orthorhombic HfGeTe4 [Cmc21], temperature: 600, bands: hse06, carriers: holes, doping: 19 by AMSET without the carriers' screening of phonons (r2SCAN's bands fitted to HSE06's, with spin-orbit coupling) → Seebeck coefficient calculated with AMSET at 600 K and a hole concentration of 10¹⁹ cm⁻³ 289 μV/K
CsUO3Cl [P21/m] by r²SCAN → four-phonon scattering rate of heat-carrying phonons normalized to their total rate at room temperature (Boltzmann equation, r2SCAN functional) 20 %
tetragonal SrGa4 [I4/mmm] by r2SCAN, for the best-conducting or the mean polarisation → energy of the first plasmon for the polarisation of highest conductivity or averaged over polarisations 13.23 eV
cubic LaB3C3 [Pm-3n] by r²SCAN → electronic contribution to the dielectric constant 10.83, frequency of the lowest Γ-point optical mode 130 cm-1, maximum zone-center phonon frequency with LO-TO splitting 901 cm-1
rhombohedral CsPaF6 [R-3] by HSE06 → calculated smallest direct gap 6.75 eV
tetragonal TaO2F [P4/mmm] by r2SCAN+rVV10 (remark: without LO-TO splitting) → maximum zone-center phonon frequency (no LO-TO splitting) 539 cm-1
monoclinic Zn4SbPI2 [P21] by r2SCAN+rVV10 → cell volume per atom 27.8 Å³ per atom
kesterite Cu2ZnSnS4 by r²SCAN → max(⟨m_e*⟩, ⟨m_h*⟩) 0.85 m0
orthorhombic Na3PO2S2 [Cmc21] by r2SCAN+rVV10 → net magnetic moment μ 0.00 Bohr magnetons per atom
rhombohedral Li4ZnP2 [R-3m] by a learned potential, quasi-harmonic to first order, on a structure that the potential relaxed and DFT didn't → average linear thermal expansion coefficient at room temperature (machine-learning potential) 26.7 ppm/K, Grüneisen γ (300 K, ML potential) 1.70, α_V K_T (300 K, ML potential) 4.16 MPa/K, axial thermal expansivity along a at room temperature using a machine-learned force field 27.7 ppm/K, linear thermal expansivity parallel to b at room temperature (machine-learned force field) 27.7 ppm/K, MLIP-predicted c-axis CTE at room temperature 24.5 ppm/K
Cs2SbBr6 [Fm-3m] by r2SCAN+rVV10 → minimum plasma frequency over polarization directions 1.45 eV, solar absorptivity of a planar surface 87 %, plasmonic figure of merit −ε′/ε″ at 633 nm 0.00, optical reflectance for 633 nm light 12 %
tetragonal ThGeO4 [I41/a], temperature: 600 by Boltzmann equation in r2SCAN → Tr(κ_L)/3 (r2SCAN, T = 600 K) 4.4 W m-1 K-1, lattice contribution to the thermal conductivity along the least conducting axis at 600 K, calculated by solving the BTE with the r²SCAN functional 3.88 W m-1 K-1, max-to-min anisotropy ratio of the phonon thermal conductivity at 600 K from r²SCAN BTE calculations 1.19, mean ratio of phonon line width to phonon frequency at 600 K (DFT-BTE, r2SCAN) 2.8 %, wave-like tunneling fraction of the lattice thermal conductivity at 600 K from the Boltzmann transport equation with r2SCAN 10 %
cubic ThSe [Fm-3m] by r2SCAN+rVV10 → intermediate principal plasma energy normalized to the largest 1
RbAgAu [P4/nmm] by vdW-DF3-opt2 → density 7.25 g cm⁻³, formation energy with respect to competing phases 136 meV/atom, electronic density of states at the Fermi level N(E_F) 0.31 per eV per atom
tetragonal LiAlS2 [I-42d] by HSE06 → cell volume per atom 19.8 Å³ per atom
trigonal Li3BrCl2 [P-3m1] by PBEsol, at 300 K with vibrations → vibrationally corrected PBEsol equilibrium volume at room temperature 18.31 Å³ per atom
monoclinic K2In2Al3F13 [C2/m] by HSE06 → calculated band-gap energy 3.19 eV
hexagonal Y6Cu5Si7 [P-62m] by GGA-PBEsol → density 5.31 g cm⁻³, electronic density of states at the Fermi level N(E_F) 0.54 per eV per atom
tetragonal Sc2Sb [P4/nmm] by r²SCAN → cell volume per atom 23.2 Å³ per atom; vs experiment: volume 23.09 Å³/atom (293 K, diffraction)
BaPt2Zn2 [I4/mmm] by GGA-PBEsol → net magnetic moment μ 0.00 Bohr magnetons per atom
LaSBr [Pmn21] by GGA-PBE → net magnetic moment μ 0.00 Bohr magnetons per atom
orthorhombic Dy5ZrS8 [Immm], wavelength: 555, thickness: 200 by GGA-PBEsol → reflectance difference between polarizations at 555 nm 4 points
cubic BaPtSn3 [Pm-3m] by r²SCAN → calculated band-gap energy 0.00 eV
tetragonal ThOTe [P4/nmm] by r2SCAN+rVV10 → calculated band-gap energy 0.59 eV; vs experiment: optical gap 1.45 eV (at an unstated temperature, by optical absorption, on a single crystal)